* I4 Li1 Sc1 in #12, tellurium-on-iodine substitution (next to 1 Li and 2 Sc), 1 in every 24 substituted: rVV10 substitution energy 2.0 eV
* ordered PtS$_{0.75}$Se$_{0.75}$Te$_{0.5}$ in #8: rMGGAC theoretical band-gap energy 0.0 eV
* ordered Zr$_{0.75}$Ti$_{0.25}$FeH in #42: SOGGA11 magnetization M 0.3 Bohr magnetons per atom
* germanium monoselenide in #166, two-dimensional (2D) nanosheet, 1-layer: DFT-HSE06 (remark: doubtful) ionisation energy 6.1 eV; vs expt.: GeSe (orthorhombic layered, Pnma): ionisation energy = 5.48 eV (XPS)
* In1 Pd3(100) in #59, 6.9 Å thick film: DFT-HSE06 (remark: doubtful: it includes the strain energy of another functional's geometry) surface energy 1.2 J/m2
* Al6 As5 Sb1 in #146, neutral antisite antimony on the arsenic sublattice (site 2 of 3), simulation box of 48 atoms: DFT-HSE06 theoretical largest energy gap near the Fermi level 2.074 eV, theoretical ε(lowest unoccupied) − ε(highest occupied) 2.074 eV
* Al1 Fe1 H6 Na1 in #149, neutral sodium vacancy, simulation box of 72 atoms: B3PW91 theoretical largest energy gap near the Fermi level 2.452 eV, theoretical ε(lowest unoccupied) − ε(highest occupied) 0.584 eV, net magnetic moment of the simulation cell (spin only) 1 μ_B, largest local spin magnetic moment μ$_{spin}$ 0.189 μ_B
* Nb5Fe4Si4 in I4/m, neutral Nb-on-Fe antisite, 26-atom cell: DFT-HSE06 electronic DOS in a window of about ±0.4 eV centered on the Fermi energy 0.373 states/eV per atom
* P4 Pd1 Si3 in #121, bismuth-on-silicon substitution (site 2 of 2), 1 in every 12 substituted: DFT-HSE06 (remark: doubtful: it includes the strain energy of another functional's geometry) substitution energy 2.1 eV
* Co1 Ni5(010) in #65, 10.4 Å thick film: optB88-vdW magnetization M 0.8 Bohr magnetons per atom
* F6 Hf1 V1 in #225, chlorine-on-fluorine substitution, 4.17% Cl substitution: mTASK net magnetic moment of the simulation cell (spin only) 12 μ_B, largest local spin magnetic moment μ$_{spin}$ 2.846 μ_B
* Ga4NAs3 in Amm2: SCAN+rVV10 electronic DOS in a window of about ±0.4 eV centered on the Fermi energy 0.121 states/eV per atom
* In7 P8 Y1 in #69, two dopants in close proximity: DFT-HSE06 electronic DOS in a window of about ±0.4 eV centered on the Fermi energy 0.346 states/eV per atom
* Ir2 Ta1 Zr1(110) in #123, 4.2 Å thick film: DFT-HSE06 theoretical band-gap energy 0.0 eV
* In5P2As2Sb in Cm, Sn substituting for In (next to 2 As and 2 P), 1 in 15: SG4 (remark: doubtful: it includes the strain energy of another functional's geometry) substitution energy 0.8 eV
* ZIS, mercury-on-indium substitution (4-fold site) in a sheet, 1 in every 8 substituted: DFT-HSE06 theoretical ε(lowest unoccupied) − ε(highest occupied) 0.000 eV
* ScIrAu2 in P4/mmm, neutral Au vacancy, 32-atom cell: DFT-PBEsol electronic DOS in a window of about ±0.4 eV centered on the Fermi energy 0.238 states/eV per atom
* SnSi4C5 in Cm, B substituting for C (site 2 of 5), 1 in 15: DFT-PBEsol substitution energy 1.5 eV
* Ag1 Ba1 Bi1 Se3(010) in #11, 4.3 Å thick film: WC (remark: doubtful: it includes the strain energy of another functional's geometry) surface energy 0.5 J/m2
* Al2 As5 B2 Ga2 P1 in #5: vdW-DF2 (remark: doubtful) electron band mass 0.37 m_0
* Ba4Mo2S5O3 in C2/m: SOGGA (remark: doubtful: it includes the strain energy of another functional's geometry) formation enthalpy -1.8 eV/atom
* Al3 Rh1 Sn2 Y3(10$\bar{1}$0) in #189, 6.2 Å thick film: DFT-HSE06 theoretical band-gap energy 0.0 eV
* chalcopyrite copper indium sulfide, chromium-on-indium substitution, 1 in every 8 substituted: N12 net magnetic moment of the simulation cell (spin only) 2.998 μ_B, largest local spin magnetic moment μ$_{spin}$ 2.926 μ_B
* C15 Laves phase TaV$_{2}$, cadmium-on-vanadium substitution, 1 in every 16 substituted: DFT-PBEsol electronic DOS in a window of about ±0.4 eV centered on the Fermi energy 0.917 states/eV per atom